First-principles data

[PBEsol] ZrTi2Ru3 (P4/mmm): bulk modulus = 220 GPa
[MACE-MPA-0 (machine-learned potential)] Zr6ON (P312): V/N = 18 Å³/atom
[PET-OMat-S (machine-learned potential)] LiFeSn2O6 (C2/c) (remark: not the ground state; without LO-TO splitting): highest-frequency Γ mode without LO–TO splitting = 636 cm-1
[MACE-MPA-0 (machine-learned potential)] PbO (P2_12_12_1): V/N = 21 Å³/atom [measured: PbO (P4/nmm): volume = 19.63 Å³/atom (78 K, diffraction)]
[HSE06] Li2SrSnSe4 (I-42m), neutral native Li interstitial, 32-atom supercell, elemental reference states (remark: doubtful: it includes the strain energy of another functional's geometry): formation energy = 0.4 eV
[HSE06] Cd2Zn3S2Te3 (Cm), Ga substituting for Cd (next to 4 Te), substitution level 1/6 (remark: doubtful): total magnetization of the cell = 0.500 μ_B, highest spin magnetic moment among all atomic sites = 0.121 μ_B
[TM] RbMgCrBr6, thin (11-20)-oriented layer, slab thickness of about 10 Å: ionization energy = 6.5 eV
[PBEsol] Au3SnSb2 (Fmmm): V/N = 23 Å³/atom
[r2SCAN] D03 Mn3Si, Au substituting for Si, substitution level 1/8 (remark: doubtful: the cells may be in different spin or electronic states, so their differences needn't come from the stated change): substitutional energy = -0.7 eV
[r2SCAN] KAuCl2 (P6_3/mmc), (11-20) face, 12.4 Å slab: avg. NN distance r_NN = 2.476 Å, film thickness measured between the outermost atomic centers = 9.695 Å, min. internuclear distance = 2.269 Å
[GFN1-xTB (tight binding)] MgZr4Se8 (C2/m) (remark: doubtful: it relaxed to a cell whose proportions differ from the given one's by over 8%): D(E) averaged from about 0.4 eV below to about 0.4 eV above E_F = 1.950 states/eV per atom
[BEEF-vdW] Ag8Ge (I4/mmm) (remark: doubtful: it includes the strain energy of another functional's geometry): heat of formation = 0.1 eV per atom
[r2SCAN] Y2Pd2In (P4/mbm), (100) surface, 15.3 Å film: WF = 3.2 eV
[r²SCAN+rVV10] FeCoNi4S8 (I-4m2), neutral Co antisite on the Ni site, 28-atom supercell, elemental reference states: formation energy = -0.1 eV
[r²SCAN+D3(BJ)] ZnP2O4H4 (Pmma), neutral H vacancy defect (site 1 of 2), 44-atom host supercell: total magnetization of the cell = 1 μ_B, highest spin magnetic moment among all atomic sites = 0.108 μ_B
[B3PW91] glaserite-type Rb3NaRu2O8 (remark: doubtful): theoretical maximum bandgap in the neighbourhood of the Fermi energy = 2.660 eV